Computed values

[r2SCAN ΔSCF] low-density a-InGaZnO4 model with ρ = 4.75 g·cm⁻³, O atom (neighbours Ga at 1.79 Å (which has 4 O), In at 2.09 Å (5 O), In at 2.21 Å (4 O); 2.82 Å from the defect) at an O vacancy (charge 0; the missing O was bonded to 1 In, 1 Ga and 1 Zn; nearest metals In at 1.5 Å, Zn at 1.7 Å, Ga at 2.7 Å, Zn at 2.9 Å and Zn at 3.5 Å) (remark: not checked against measurements; a learned potential made the glass; includes a lasting rearrangement of the glass): ΔBE(O 1s) relative to the O mean in the defect-free film = -0.74 eV
[PBEsol + Boltzmann transport] 211 MAX phase Nb2AlC (remark: the same calculation in r2SCAN missed its lab check): λ_a at 295 K, electron mean free path from (ρλ)_a/ρ_ph,a = 8.35 nm, electron mean free path λ along c at 295 K, from the ρλ product and the phonon-limited resistivity = 6.94 nm, current-weighted average electronic mean free path in the a direction at 295 K = 9.45 nm, λ_e along c (current-weighted, T = 295 K) = 7.78 nm
[HSE06 ΔSCF on r2SCAN geometries] 4H-silicon carbide, B atom occupying a C lattice site next to a C self-interstitial (B_C–C_i), 4H polytype, charge -1, on the C site with 4 Si at 1.89 Å, atom: C with 1 B at 1.45 Å and 3 Si at 1.78 to 1.93 Å, part of the defect (remark: such values missed their lab check): C 1s core-level binding energy shift relative to the average over C sites in the perfect crystal = -1.97 eV
[LAK + Landauer transport] symmetric Σ17(530)[001] tilt boundary in face-centered cubic gold (remark: the same calculation in r2SCAN missed its lab check): resistance-area product = 0.157 fΩ m², R̄ = 12.3 %, conductance per area from the Landauer formula = 0.7861 ×10¹⁵ S/m²
[RPBE//rev-vdW-DF2] the reaction CH2CCCHCHC* → CHCCCHCHC* + H* on Ir(211) (remark: not checked against measurements): energy of reaction with all species adsorbed separately = -0.36 eV
[ωB97X-D3(BJ)] transition state of the gas-phase ligand exchange Cu(hfac)(vtms) + AlH3 → CuH(vtms) + AlH2(hfac), singlet path, step 2 of 2; hfac: hexafluoroacetylacetonate, vtms: vinyltrimethylsilane, SiC5H12: d(Al–O) for the bond formed by the reaction = 1.82 Å, MBO of the Al–O bond that forms in the reaction = 0.95
[ωB97M-V//ωB97X-D3(BJ)] gaseous ZrCl4(NHMe2), name: tetrachloro(dimethylamine)zirconium: Zr 4d character of the excess-electron orbital in the relaxed anion = 75 %, Cl 3p character of the excess-electron orbital in the relaxed anion = 15 %, proportion of the added electron's orbital lying outside the occupied shells of the free atoms at the optimized anion geometry = 9 %, RMS radius of the excess-electron orbital in the relaxed anion = 1.6 Å
[r2SCAN meta-GGA] GaAs:Cd (F-43m, N_Cd = 8.1×10²⁰ cm⁻³, 3.7% of Ga sites), regular array of uncharged dopant atoms, r2SCAN-optimized cell of the undoped host, site point group -43m (remark: not checked against measurements): average distance from Cd to its nearest neighbors = 2.562 Å, Cd off-center displacement = 0.00 Å, mean bond distance between the atom to be replaced and its first neighbours in the perfect host crystal = 2.454 Å
[HISS + transition-state theory with a kT/h prefactor] an As dangling bond (backed by one As, one Ga and one In) near the interface of Al2O3 on As-terminated In0.5Ga0.5As(001), 1.3 Å into the In0.5Ga0.5As from interface 1, the upper As-terminated (001) face of In0.5Ga0.5As against Al2O3, total charge +1, reaction: As-H + H on an anion → bare As + H2 (remark: one path at one site in one model; the reactants have a lower arrangement; a lower spin state wasn't relaxed; not checked against measurements): order of magnitude, log10(k/s⁻¹), of the forward rate with zero-point vibrational energy correction at 125 °C = 0.9, order of magnitude, log10(k/s⁻¹), of the forward rate with zero-point vibrational energy correction at 400 °C = 6.0
[r2SCAN+rVV10] amorphous Si36O75H6 cell representing SiO2 with one OH per six silicon atoms, one triplet O2 molecule, at rest in the lowest-energy site of one cell, centered 2.9 Å from the nearest atom of the pristine glass, shortest contact O–H 2.89 Å (remark: the glass is a bond-switching model; the search can miss sites where the gas takes an electron or reacts): harmonic vibrational frequency of the guest's highest mode with the glass atoms frozen = 1630 1/cm, 2nd highest harmonic frequency of the guest (host atoms fixed) = 110 1/cm, ω_harm of the guest (3rd highest mode, fixed host) = 100 1/cm, 4th highest harmonic normal-mode frequency of the gas species with the glass network fixed = 70 1/cm, 5th highest harmonic normal-mode frequency of the gas species with the glass network fixed = 50 1/cm, 6th highest harmonic normal-mode frequency of the gas species with the glass network fixed = 40 1/cm
[r2SCAN+rVV10] short-circuited TaN(111)/wz-Al0.75Y0.25N(0001)/TaN(111) heterostructure with each electrode terminated by its Ta plane, abrupt single-domain model, film of 8 cation layers, zigzag-chain ordering of the minority cation, NaCl-type TaN coherently strained to the film, at the interface where P points from the film into the electrode (remark: not checked against measurements; the electrode is strained by up to 7.8%; an electrode reconstructed): area-normalised count of contacts from film yttrium to electrode nitrogen = 2.7 per nm², shortest Y(film)–N(electrode) distance = 2.14 Å, mean interfacial bond length between film Y and electrode N = 2.14 Å, area-normalised count of contacts from film nitrogen to electrode tantalum = 2.7 per nm², shortest N(film)–Ta(electrode) distance = 2.51 Å, mean interfacial bond length between film N and electrode Ta = 2.51 Å
[r2SCAN+rVV10] Y,H-codoped t-Hf0.5Zr0.5O2 (P42/nmc) with 3.12% Y on the cation sublattice and 1.56% H on the anion sublattice, zero pressure, one Zr16Hf15YO63H SQS (remark: not checked against measurements): minimum pseudocubic lattice parameter = 5.071 Å, b_pc (a_pc ≤ b_pc ≤ c_pc) = 5.072 Å, max(a_pc, b_pc, c_pc) = 5.190 Å
[rev-vdW-DF2//r2SCAN+rVV10] Si(111), with one H on each top Si atom, etch step (*Si)GeHCl2 + HF(g) → *SiH + GeHCl2F(g) (HF breaking the last Ge-Si back bond), 1.15 nm² cell (remark: not checked against measurements): energy change on adsorption of the intact reactant (negative if bound) = -0.26 eV, relative energy of the separated products (separated reactants = 0) = 0.15 eV, adsorbed product complex energy with respect to the isolated reactants = -0.10 eV, desorption energy of the gas-phase product = 0.24 eV
[r2SCAN meta-GGA] bcc Mo(110) / Al-terminated θ-CuAl2(110) junction, bottom-up sequence, lattice matching 11:4 (surface cells), largest strain 2.6%, in-plane rotation of close-packed rows 13° per successive crystal (remark: an idealized interface; a lower structure may exist): interfacial layer separation between the bottom Mo and the top CuAl2 = 2.16 Å, nearest-neighbor Mo-Al separation between the lower Mo and the upper CuAl2 = 2.58 Å, nearest-neighbor Mo-Cu separation between the lower Mo and the upper CuAl2 = 2.56 Å
[r2SCAN meta-GGA] Zr2Al (I4/mcm): unit-cell edge length a = 6.831 Å, c-axis lattice parameter = 5.4089 Å; vs experimental value: a = 6.854, c = 5.501 Å (powder, X-ray diffraction)
[ωB97M-V/C-PCM//B3LYP-D4] the aqueous cleavage of the Si-Si bond of SiH2(OH)-Si(SiH3)(GeH3)2 (a cluster model of SiGe) by HF, 3 further explicit waters, etchant at 1 mol/L, associative path (remark: this method missed its lab check; in ωB97M-V/SMD it lies below a neighboring minimum, so is no barrier from that side): TS3 free energy referenced to the free reactants (H transfer, 25 °C) = 47.2 kJ/mol
[r2SCAN meta-GGA] Ta at the Σ9 (114)[1-10] symmetric tilt grain boundary in bcc Mo, substituting for Mo 3.4 Å from the boundary plane, one solute atom per 0.84 nm² (remark: this method missed its lab check): E_seg relative to a substitutional site in bulk Mo (negative if bound) = 0.14 eV
[r2SCAN meta-GGA] H_i near the a-Al2O3/bixbyite In2O3(001) interface, 7.3 Å into the bixbyite In2O3 from interface 1, bonded to 1 O at charge +1, bonded to 2 In at charge -1 (remark: one site in one model; one charge is only metastable; its depth differs with its charge; the same calculation in HSE06 missed its lab check): charge-transition level (+1/0) above the valence band edge of bixbyite In2O3 = 4.43 eV, charge-transition level (+1/-1) above the valence band edge of bixbyite In2O3 = 3.02 eV
[r2SCAN-D4/SMD//B3LYP-D4 with 12 explicit outer waters] aqueous equilibrium [HfF4(H2O)2] + F⁻ ⇌ [HfF5(H2O)2]⁻ (remark: the same calculation in ωB97M-V/SMD missed its lab check; the method's mean absolute error on like measurements is 1.9 log units): log stability constant (log₁₀ K) at 25 °C = 5.1
[r2SCAN-D4/SMD//B3LYP-D4] the aqueous cleavage of the Si-H bond of Si(SiH3)(CH3)(OH)-H (a cluster model of silicon with carbon) by F⁻, 3 further explicit waters, etchant at 1 mol/L, associative path (remark: this method missed its lab check): ΔG_RC relative to isolated reactants (T = 25 °C) = 15.0 kJ/mol, relative Gibbs energy of intermediate 1 (adduct, 25 °C, separated reactants = 0) = 45.8 kJ/mol, ΔG of TS2 vs. separated reactants (Si–H cleavage, 25 °C) = 71.0 kJ/mol, relative free energy of the bond-cleaved second intermediate bearing a new group on its center (25 °C, sum of isolated reactants set to zero) = 52.3 kJ/mol, Gibbs free energy change from the separated reactants to the product complex at 25 °C = -61.9 kJ/mol
[a collision-limit estimate on CCSD(T)//PBE0-D3(BJ)] gas-phase reaction BH3(NCMe) → BH3 + MeCN, NCMe: acetonitrile (remark: not checked against measurements): log10 of the upper-bound first-order rate constant (s⁻¹) in the high-pressure limit at 200 °C = 8.7, log10 of the upper-bound first-order rate constant (s⁻¹) in the high-pressure limit at 300 °C = 10.2, log10 of the upper-bound first-order rate constant (s⁻¹) in the high-pressure limit at 400 °C = 11.2
[ωB97X-D3(BJ)] the transition state of the gas-phase protolysis Ga(CH3)3 + H2O2 → Ga(CH3)2(OOH) + CH4, singlet path: r(H–C) for the bond being formed = 1.44 Å, MBO(H···C) for the bond being formed = 0.43
[ωB97X-D3(BJ)] gaseous benzotriazole⁺, doublet, cation of: benzotriazole: maximum Hirshfeld charge on a single N atom with no attached H = 0.02 e, min. Hirshfeld spin pop., single CH unit = -0.05, highest spin population of a single CH unit from Hirshfeld analysis = 0.34, lowest Hirshfeld spin population on one C atom that bears no H = 0.06, highest Hirshfeld spin population on one C atom that bears no H = 0.11, Hirshfeld spin on the NH unit = 0.17
[r2SCAN ΔSCF on r2SCAN+rVV10 geometries] gaseous (tert-butylimido)tris(diethylamido)tantalum (Ta(NtBu)(NEt2)3), C atom (bonded to 3 H and C; C-C 1.53 Å; one of 3 alike), one molecule in free space (remark: its lab check passed, but lacked some of these elements): binding energy E_b of the carbon 1s level with respect to the vacuum level on a scale anchored to one measured peak = 289.68 eV, shift in C 1s core ionisation energy relative to carbon attached to 4 H in CH4 gas = -1.16 eV, initial-state component of the C 1s binding energy shift with respect to C coordinated by 4 H atoms in gaseous CH4 = -0.05 eV, C 1s final-state shift (screening part only) vs. C bonded to 4 H in CH4(g) = -1.11 eV